Calculated properties

Task: estimate the PET-MAD-S 1.6+D3(BJ) (machine-learned potential) result for cesium germanium iodide (CsGeI3) (space group R3m).
Answer: cell volume per atom 42.3 Å³/atom
Experimentally, it has a volume of 42.79 Å³/atom (293 K, diffraction).

Q: What does LDA give for Ta (space group Im-3m) (at 20 GPa)?
A: The cell volume per atom is 15.9 Å³/atom.
In the lab, Ta (Im-3m) at ambient pressure shows a volume of 18.01 Å³/atom (diffraction).

Task: estimate the PET-OMAD-S (machine-learned potential) result for hafnium oxide (HfO2) (space group Pa-3).
Answer: cell volume per atom 11.2 Å³/atom
As measured, HfO2 (P21/c) has a volume of 11.53 Å³/atom (diffraction).

Q: What does PET-MAD-S 1.6 (machine-learned potential) give for ZnCdSn2O6 (space group R3) (at a pressure of 10 GPa)?
A: The cell volume per atom is 11.4 Å³/atom.

Task: estimate the PBE+D3(BJ) result for zinc germanium nitride (ZnGeN2) (space group P-6m2) (at a pressure of 12 GPa).
Answer: cell volume per atom 11.4 Å³/atom
In experiments on ZnGeN2 (Pna21) at ambient pressure, the volume is 11.40 Å³/atom (diffraction).

Q: What does SevenNet-l3i5 (machine-learned potential) give for nickel monoaluminide (NiAl) (space group R-3m) (under biaxial strain of +3% in the (0001) plane)?
A: The cell volume per atom is 13.0 Å³/atom.
Measurements on unstrained NiAl (Pm-3m) find a volume of 11.96 Å³/atom (diffraction).

Task: estimate the PBE+D3(BJ) result for AlB3N4 (space group Pmm2) (at a pressure of 2 GPa).
Answer: cell volume per atom 9.8 Å³/atom

Task: estimate the PBEsol result for Pb3SnTi2O9 (space group Cmmm).
Answer: cell volume per atom 12.6 Å³/atom

Q: What does PBE give for GeYInSe4 (space group I-4m2)?
A: The cell volume per atom is 26.3 Å³/atom.

Task: estimate the PBEsol result for Nb4AlC3 MAX phase.
Answer: cell volume per atom 12.7 Å³/atom

Q: What does MS2 give for niobium iron antimonide (NbFeSb) (space group F-43m)?
A: The cell volume per atom is 17.0 Å³/atom.

Task: estimate the PET-MAD-S 1.6 (machine-learned potential) result for W5Ge3Si7 (space group Fmm2) (ε_[100] = +1%, uniaxial).
Answer: cell volume per atom 14.0 Å³/atom

Q: What does LDA give for SnGe3Te4 (space group Pm) (under biaxial strain of +2% in the (001) plane)?
A: The cell volume per atom is 28.1 Å³/atom.

Task: estimate the MACE-MPA-0 (machine-learned potential) result for CaPtBi (space group P-6m2) (at a pressure of 2 GPa).
Answer: cell volume per atom 24.2 Å³/atom

Task: estimate the PBE result for TaNbSe5 (space group Cm) (-1.5% uniaxial strain along [001]).
Answer: cell volume per atom 31.4 Å³/atom

Task: estimate the PET-OMat-S (machine-learned potential) result for Sn4S5Se3 (space group Cm) (-0.5% biaxial strain in the (001) plane).
Answer: cell volume per atom 25.4 Å³/atom

Q: What does PW91 give for chalcopyrite magnesium silicon phosphide?
A: The cell volume per atom is 21.6 Å³/atom.
In the lab, it shows a volume of 20.65 Å³/atom (diffraction).

Task: estimate the PBE result for ScInAlN3 (space group C2/m).
Answer: cell volume per atom 11.1 Å³/atom

Q: What does LDA give for tin dioxide (SnO2) (space group P-3m1)?
A: The cell volume per atom is 12.9 Å³/atom.
Experiment gives SnO2 (P42/mnm) a volume of 11.92 Å³/atom (diffraction).

Q: What does PET-OMat-S (machine-learned potential) give for AuPdSn2 (space group P-31m)?
A: The cell volume per atom is 22.1 Å³/atom.

Task: estimate the PBEsol result for Co2HfSi2 (space group I4/mmm) (at a pressure of 16 GPa).
Answer: cell volume per atom 12.1 Å³/atom

Q: What does MACE-MPA-0 (machine-learned potential) give for Ga2AlPAs2 (space group P3m1) (-1.2% uniaxial strain along [0001])?
A: The cell volume per atom is 22.4 Å³/atom.

Task: estimate the CHGNet 0.3.0 (machine-learned potential) result for Heusler MnFe2Al (ε_[110] = +0.8%, uniaxial) (remark: not the ground state).
Answer: cell volume per atom 11.4 Å³/atom

Q: What does PET-OMat-S (machine-learned potential) give for CrMoN2 (space group Pmm2) (under biaxial strain of +2% in the (001) plane)?
A: The cell volume per atom is 9.4 Å³/atom.

Task: estimate the PBEsol result for titanium dioxide (TiO2) (space group P6422).
Answer: cell volume per atom 19.7 Å³/atom
In the lab, TiO2 (P42/mnm) shows a volume of 10.41 Å³/atom (diffraction).

Task: estimate the PBEsol result for InBSb2 (space group R3m).
Answer: cell volume per atom 25.6 Å³/atom

Q: What does PBE give for Sn2GeSi (space group Pm) (ε_[001] = -1%, uniaxial)?
A: The cell volume per atom is 28.5 Å³/atom.

Q: What does PBE give for Ga3AlN4 (space group Cm) (+2% biaxial strain in the (001) plane)?
A: The cell volume per atom is 11.8 Å³/atom.

Task: estimate the MACE-MPA-0 (machine-learned potential) result for Co3NiSi8 (space group Cmmm) (ε_[010] = +1%, uniaxial).
Answer: cell volume per atom 13.1 Å³/atom

Q: What does PBE+D3(BJ) give for Bi4Sb2Te9 (space group C2/m) (ε_[010] = -1.5%, uniaxial)?
A: The cell volume per atom is 32.8 Å³/atom.

Task: estimate the PBEsol result for hafnium titanate (HfTiO4) (space group I41/amd).
Answer: cell volume per atom 12.0 Å³/atom

Task: estimate the PBEsol result for Mg3Zn4S3Se4 (space group Imm2) (under biaxial strain of -4.5% in the (001) plane).
Answer: cell volume per atom 21.6 Å³/atom